Computed values

As measured, FeB4 (Pnnm) has a volume of 7.28 Å³/atom (diffraction). PET-OMat-S (machine-learned potential) predicts that orthorhombic FeB$_4$ has a mean atomic volume of 7.2 A^3/atom.